Simulation summary

crystal  space group  system  measured  method  remark  result
cubic cesium silicofluoride (Cs2SiF6)  Fm-3m, no. 225  +2% [111] uniaxial strain  unstrained Cs2SiF6 (Fm-3m): volume 19.52 Å³/atom (diffraction)  r2SCAN+D3(BJ)  -  mean atomic volume 19 Å³/atom
defect chalcopyrite Al2HgSe4  -  -  volume 24.99 Å³/atom (diffraction)  DFT-PBEsol  -  mean atomic volume 25 Å³/atom
SnSi3Ge4  P-43m  -  -  GW (G₀W₀@PBEsol)  -  calculated electronic band gap 0.7 eV
hexagonal VSSe  P-6m2, no. 187  nonmagnetic calculation  -  vdW-DF-cx  -  calculated electronic band gap 0.0 eV
trigonal gold zinc tin oxide Au2ZnSnO4  P-3m1, no. 164  -  -  DFT-PBEsol  doubtful  lattice constant c 12.51 Å; mean bond length between the Au site and its 2 nearest neighbours 2.095 Å
cinnabar-type HgSe  P3121  -  HgSe (zinc blende, F-43m): hole mass 0.78 m_e (single value)  SCAN  -  reciprocal of the direction-averaged inverse hole effective mass 1.205 m0
monoclinic ordered AlP0.5As0.5  Cm, no. 8  +0.5% [100] uniaxial strain  -  DFT-PBEsol  -  strain energy per atom 0.214 meV atom⁻¹; longitudinal stress in uniaxial tension (+) or compression (−) 0.649 GPa
monoclinic iridium cobalt silicide IrCoSi2  P21, no. 4  -  -  DFT-PBE  -  mean atomic volume 12 Å³/atom
orthorhombic Pd4Pt2GeSi2  Amm2, no. 38  -0.8% [001] uniaxial strain  -  DFT-PBE  -  mean atomic volume 15 Å³/atom
trigonal Bi2Ag3SbSe6  P-3m1, no. 164  sheared by +3.6% between the [1-100] and [0001] axes  -  DFT (r2SCAN)  doubtful: the gap is so narrow that the bands may be crossed or inverted  calculated direct band gap 0.623 eV
monoclinic ordered Sn0.5Si0.5O2  C2, no. 5  (010)-plane biaxial strain: +2.4%  -  HSE06@PBE  -  calculated direct band gap 4.032 eV
Cd3HgS4  Cm  -  -  DFT-PBEsol  -  mean bond length between the S site and its 4 nearest neighbours 2.528 Å
monoclinic ordered Zr0.25Ti0.75Si  Pm, no. 6  -  -  PET-MAD-S 1.6 (machine-learned potential)  -  mean atomic volume 16 Å³/atom
monoclinic lithium silver bromide LiAg3Br4  C2/m, no. 12  -  -  hybrid DFT (HSE06)  -  calculated direct band gap 2.624 eV
cubic Al-V-Re compound AlVRe2  F-43m, no. 216  +3% [001] uniaxial strain  -  DFT-PBEsol  -  calculated density 13.28 g/cc; mean distance to the closest neighbouring atom 2.635 Å; minimum first-shell distance around Al 2.635 Å; longest center-to-vertex distance in the Al coordination polyhedron 2.635 Å; mean ε_trans -1.252 %
hafnium(IV) selenide (HfSe2)  -  ultrathin sheet  -  LAK  -  reciprocal of the direction-averaged inverse hole effective mass 0.220 m0